Mo1 Se4 W1 in C2/m, 2D slab, 2 layers; MACE-MPA-0+D3(BJ) (machine-learned potential); energy of cleavage: 0.51 J m-2
LaAlO3 in I4/mcm, Pb substituting for Al, 1 in 8; DFT (PBEsol); calculated largest gap near EF: 2.454 eV; calculated energy of the lowest unoccupied state relative to the highest occupied state: 0.114 eV; vs lab value: undoped LaAlO3 (amorphous): band gap = 5.6 eV
face-centered cubic Ru, substitutional Co, 1 in 27; DFT (PBE) (remark: doubtful: it includes the strain energy of another functional's geometry); substitutional energy: 0.30 eV
Ca2 In1 N1 in Cmcm; vdW-DF-cx (remark: doubtful); density of states at the Fermi level: 0.275 states/eV per atom
rutile-type CaBr2 in P4_2/mnm; hybrid DFT (HSE06); calculated energy band gap: 5.60 eV
TaNbN2 in Imm2, neutral Ta vacancy, 32-atom cell; DFT (LDA); mean outward relaxation of the nearest neighbours around the defect: 0.119 Å; max. displacement of host atoms: 0.141 Å
Cl1 H1 Pb1 in P6_3/mmc, (11-20) facet, 5.9 Å film; DFT (r2SCAN); conduction band minimum below the vacuum level: 3.34 eV
In2CO in P3m1, (11-20) surface, 7.4 Å film; DFT (PBE); average nearest-neighbour interatomic distance: 2.158 Å; slab thickness d between the centres of the outermost atoms: 6.117 Å; shortest interatomic distance: 2.119 Å
S4 Si1 Sn1 in P-4m2; LAK; calculated energy band gap: 2.07 eV
Al5 As3 Ga1 I3 in Cm; PET-OMat-S (machine-learned potential) (remark: doubtful: it includes the strain energy of another functional's geometry); mixing energy relative to Ga2AsI and Al2AsI in the Cm structure: 1.771 meV per atom
zinc-blende CdS, (110) facet, 8.3 Å film; PBE0@PBE; E_vac − E_VBM: 7.03 eV; vs lab value: CdS (phase not stated): ionisation energy = 6.7 eV (single crystal, (110) face, 1x1 surface)
Ru1 Si2 in Fm-3m; DFT (LDA); atomic volume: 14.6 Å^3/atom
MgSiO3 in C2/m; DFT (PBEsol); a-axis lattice constant: 10.69 Å; length of lattice vector b: 2.801 Å; c lattice constant: 6.327 Å; volumetric mass density: 3.639 g/cc; average nearest-neighbour interatomic distance: 1.778 Å; conventional unit cell angle β: 104.7 °; vs lab value: MgSiO3 (enstatite, Pbca): density = 3.19 g/cm³ (initial density before shock)
MgSnP2 in I-42d, (110) surface, 6.3 Å film; HSE06@PBE; calculated minimum direct energy gap: 1.317 eV
S2 Sn1, 2D slab; PBE+D3(BJ); calculated largest gap near EF: 1.555 eV; calculated energy of the lowest unoccupied state relative to the highest occupied state: 1.555 eV
sulvanite-type Cu3TaS4 in P-43m, S-site As, 12.5% As; DFT (r2SCAN); a-axis lattice constant: 5.512 Å; mean dopant-site bond length (CN = 4): 2.447 Å; change in average atomic volume: 0.943 %
Bi2 Ni1 in C2/m, (001) facet, 21.8 Å film; SevenNet-0 (machine-learned potential); surface energy: 0.19 J m-2
cubic LuCu5, neutral Cu on the Lu site, 24-atom cell, Lu-rich; PBE+D3 (remark: doubtful: it includes the strain energy of another functional's geometry); defect formation enthalpy ΔHf: 2.79 eV
Hf1 N2 Ti1 in C2/m; PET-OMAD-S (machine-learned potential); heat of formation: -1.93 eV per atom
O5 Ta2 in Cmmm, (110) facet, 11.1 Å film; HSE06@PBE; E_vac − E_VBM: 7.74 eV
tetragonal HfO2, neutral vacancy on the O sublattice, 48-atom cell, O-rich; r²SCAN+D3(BJ)-ATM (remark: doubtful: it includes the strain energy of another functional's geometry); defect formation enthalpy ΔHf: 6.48 eV
Ba1 Hg1 Pb1 in C2/m, (001) facet, 18.3 Å film; r²SCAN+rVV10; work function: 2.88 eV
Ba3 Ga1 N3, (0001)-oriented film, about 8 Å thick (on the ordered crystal's own axes), with In for the outermost Ga; DFT (PBEsol); calculated energy band gap: 0.61 eV
La1 Si4 Sr1 in P2/c; MACE-MPA-0 (machine-learned potential); heat of formation: -0.50 eV per atom
hexagonal-diamond Ge in P6_3/mmc, (0001) facet, 13.4 Å film, hydrogen-capped; rSCAN; E_vac − E_VBM: 4.49 eV
Mg1 S1 in P6_3mc, Mg-site Cu (site 1 of 2), 1 in 16; DFT (LDA); net spin magnetic moment per cell: 1.001 μ_B; maximum spin magnetic moment on a single atom: 0.368 μ_B
4H-GaSe, 2D slab, 1 layer; HSE06@PBE; calculated energy band gap: 2.84 eV; vs lab value: GaSe (P63mc): band gap = 3.0 eV (film, 2 layers, 77 K, scanning tunnelling spectroscopy)
Sr3Ca in Pm-3m; DFT (PBE); heat of formation: 0.01 eV per atom
Al4 As1 Sb3 in R3m, (11-20) facet, 10.7 Å film; DFT (r2SCAN); conduction band minimum below the vacuum level: 4.31 eV
Ba2 Nb1 O6 Ru1 in Fm-3m, Ba-site Y, 1 in 8; DFT (r2SCAN); net spin magnetic moment per cell: 2.999 μ_B; maximum spin magnetic moment on a single atom: 0.536 μ_B
HfWN2O2 in Pc; DFT (LDA); calculated energy band gap: 0.87 eV
MnP-type PdGe in Pnma, (010) facet, 5.3 Å film; DFT (PBEsol); work function: 4.52 eV